Calculated properties

La11V12O36 (No. 1) / r²SCAN+U / magnetization M: 0.0 μB/atom
Ho2CTe (No. 194) / r²SCAN+rVV10 / B0: 99 GPa
ZrFe5Si3 (P63/m) / r2SCAN meta-GGA / enthalpy of formation: -0.3 eV per atom
Cr2Se3 (No. 163) / r2SCAN meta-GGA / enthalpy of formation: -0.8 eV per atom; vs experimental value: Cr2Se3 (phase not stated): formation enthalpy = -268 kJ/mol (derived from transport rate data, chemical transport rates)
Rb2Sb2Te5 (No. 2) / r²SCAN+rVV10 / B0: 15 GPa
GaTeCl (No. 58) / the Wannier-Mott model (on r²SCAN's masses and permittivity) (remark: by the Wannier-Mott model) / computed exciton binding energy included in the optical gap: 0.08 eV
Bi2NiO6 (No. 162) / r²SCAN+U / site magnetic moment (max.): 1.74 Bohr magnetons / spontaneous magnetization: 0.00 T / energy of the lowest non-ferromagnetic order relative to the ferromagnetic state: -7 meV per magnetic atom
V2Ru3In (P-3m1), double counting: fixed, bands: pbesol, kelvin: 600 / PBEsol+DMFT at 600 K with a fixed double counting, paramagnetic / band gap of the paramagnetic state from DMFT: 0.0 eV / m*/m_DFT from DMFT: 1.33 / electronic specific heat coefficient γ per formula unit from dynamical mean-field theory: 19.4 mJ/(mol K²) / maximum single-axis long-lived local moment of the paramagnetic phase from DMFT: 0.36 Bohr magnetons / max. local √⟨m_z²⟩ (DMFT): 1.84 Bohr magnetons
K3NS2O6·H2O (No. 2) / r2SCAN meta-GGA / B0: 28 GPa
MgCr2S4 (No. 227) / r2SCAN meta-GGA / magnetization M: 0.9 μB/atom
InVO3 (Pnma), start: r²SCAN / spin-polarised G0W0@r²SCAN / energy of the lowest unoccupied d state above the CBM (G0W0 from r2SCAN): 0.58 eV
Li3CrO4 (No. 31) / r²SCAN+U / enthalpy of formation: -2.2 eV per atom
TeBr (No. 12), scheme: MBD, parts: chains / HSE06 without dispersion (on r²SCAN+rVV10's structures) / binding energy Eb between chains in HSE06 without van der Waals corrections: -8 meV/Å
Sc5Se2 (No. 15) / r2SCAN meta-GGA / B0: 69 GPa
Cd2As2O7 (C2/c) / HSE06 hybrid DFT / magnetization M: 0.0 μB/atom
DyAuSn (No. 186) / r2SCAN meta-GGA / enthalpy of formation: -0.9 eV per atom
NiB2O4 (No. 15) / r2SCAN meta-GGA / volume: 8 Å³/atom
AgZnInTe3 (No. 21) / G0W0 with the Wannier-Mott model (from r²SCAN) (remark: with the binding by the Wannier-Mott model) / computed optical band gap (G0W0-BSE): 1.04 eV / lowest direct exciton energy (G0W0+BSE): 1.04 eV
KYC8O8 (P4/mcc) / the RPA on the volume (on r²SCAN's orbitals) / RPA equilibrium volume: 12.12 Å³/atom; vs experimental value: volume = 12.43 Å³/atom (diffraction)
Y12Co5Bi (011) (No. 71) / r2SCAN meta-GGA / surface energy: 1.1 J/m^2
GdZnGa (11-24) (No. 194) / r2SCAN meta-GGA / surface energy: 1.3 J/m^2
Ta6Mo5Mn (No. 71) / r2SCAN meta-GGA / site magnetic moment (max.): 2.94 Bohr magnetons / spontaneous magnetization: 0.00 T / absolute DOS spin polarization at EF: 0.00 % / energy of the lowest non-ferromagnetic order relative to the ferromagnetic state: -68 meV per magnetic atom
Ti2TlC MAX phase / r2SCAN meta-GGA / enthalpy of formation: -0.7 eV per atom
rhombohedral Al4C3 / derived from r²SCAN and from AFQMC on cohesion (with the RPA's size correction) / volume-normalised AFQMC cohesive energy: 0.4806 eV/Å³